DFT results

DFT-LDA predicts that C5FeO5 in C2/c (+2% biaxial strain in the (001) plane) (remark: doubtful) has a hole mass (harmonic mean over directions) of 7.090 m_e. DFT-LDA gives Mg5CaAs4 in P-3m1 (+1% biaxial strain in the (0001) plane) a hole mass (harmonic mean over directions) of 0.196 m_e, an energy relative to the unstrained cell of 1.740 meV/atom and a mean in-plane stress, positive in tension of 1.308 GPa. r²SCAN predicts that wurtz-stannite Cu2MgSiSe4 (-0.5% uniaxial strain along [010]) has a hole mass (harmonic mean over directions) of 0.531 m_e, an energy relative to the unstrained cell of 0.126 meV/atom and a uniaxial stress, positive in tension of -0.329 GPa. Experimentally, ZrS3 (P21/m) at ambient pressure has a hole mass of 0.87 m_e (along b, nano-ARPES). r²SCAN+D3(BJ) predicts that zirconium trisulphide in Cmcm (at 1.5 GPa) (remark: doubtful) has a hole mass (harmonic mean over directions) of 1.840 m_e. r²SCAN gives wolframite-type gallium orthotantalate (-2% biaxial strain in the (010) plane) (remark: doubtful) a hole mass (harmonic mean over directions) of 1.301 m_e. Measurements on unstrained ZnO (wurtzite, P63mc) find a hole mass of 0.59 m_e (single value). r²SCAN gives zinc monoxide (+0.75% shear strain between [11-20] and [1-100]) a hole mass (harmonic mean over directions) of 0.579 m_e, an energy relative to the unstrained cell of 0.101 meV/atom and a shear stress of 0.318 GPa. r²SCAN+rVV10 gives C4MnNS5 in C2/c (at 4 GPa) a hole mass (harmonic mean over directions) of 0.988 m_e. GGA-PBEsol gives CdZnMg2O4 in C2/m (remark: doubtful) a hole mass (harmonic mean over directions) of 1.029 m_e. GGA-PBEsol predicts that CsGeSbI6 in P312 (remark: doubtful) has a hole mass (harmonic mean over directions) of 4.078 m_e. HSE predicts that TiHfBiKO6 in F-43m (remark: doubtful) has a hole mass (harmonic mean over directions) of 1.401 m_e. DFT-LDA predicts that SnZnMg2O4 in C2/m (remark: doubtful: it relaxed to a cell whose proportions differ from the given one's by over 8%) has a hole mass (harmonic mean over directions) of 1.375 m_e. r²SCAN predicts that Zn2Ba4PNAs2 in Pm (-0.5% biaxial strain in the (001) plane) (remark: doubtful) has a hole mass (harmonic mean over directions) of 0.323 m_e.